DFT results

MACE-MPA-0 (machine-learned potential) gives BeZnSeTe [Pmm2, orthorhombic] (-1% isotropic strain within the (010) plane) an atomic volume of 22.9 Å³/atom.
hybrid DFT (HSE06) gives PtAg15 [P-6m2, hexagonal] an atomic volume of 17.6 Å³/atom.
DFT (r2SCAN) gives Pb6CdSnS8 [P2/m] an atomic volume of 25.6 Å³/atom.
PET-OMat-S+D3(BJ) (machine-learned potential) gives C16H10HgN4O2 [P-1, triclinic] (1 GPa) an atomic volume of 9.7 Å³/atom. Experimentally, C16H10HgN4O2 (P-1) at ambient pressure has a volume of 10.44 Å³/atom (85 K, diffraction).
DFT (r2SCAN) gives Cs2AuBi [Cmcm, orthorhombic] an atomic volume of 44.7 Å³/atom.
rVV10 predicts that C13H9NSe [P2_12_12_1, orthorhombic] has an atomic volume of 10.5 Å³/atom. Experimentally, it has a volume of 10.91 Å³/atom (163 K, diffraction).
DFT (r2SCAN) predicts that MgCdHg2Se4 [P-1] (-1.2% biaxial strain in the (010) plane) has an atomic volume of 26.5 Å³/atom.
PET-OMat-S (machine-learned potential) gives LaCeNi2Bi2 [P-4m2, tetragonal] an atomic volume of 24.7 Å³/atom.
DFT (r2SCAN) gives V3PtB4 [Pmmm, orthorhombic] (-3% isotropic strain within the (001) plane) an atomic volume of 9.2 Å³/atom.
DFT (r2SCAN) gives Ag2Zn2AlGaS6 [P1] an atomic volume of 20.8 Å³/atom.
DFT (r2SCAN) predicts that Nb4VRh5 [P4/mmm] (-0.75% biaxial strain in the (001) plane) has an atomic volume of 15.1 Å³/atom.
DFT (r2SCAN) gives VWRu2Ni4Si10 [C2] an atomic volume of 14.0 Å³/atom.
PET-OMat-S (machine-learned potential) predicts that CrRh5 [P4/mmm, tetragonal] (+2.4% axial strain in the [100] direction) has an atomic volume of 13.8 Å³/atom.
MACE-MPA-0 (machine-learned potential) gives Y3Cu3AlIn2 [Ama2, orthorhombic] an atomic volume of 20.7 Å³/atom.
MACE-MPA-0 (machine-learned potential) gives VHg [P2_1/m, monoclinic] an atomic volume of 18.0 Å³/atom.
rVV10 gives C2H4O2SSe [Pc] an atomic volume of 11.6 Å³/atom. In the lab, it shows a volume of 11.87 Å³/atom (173 K, diffraction).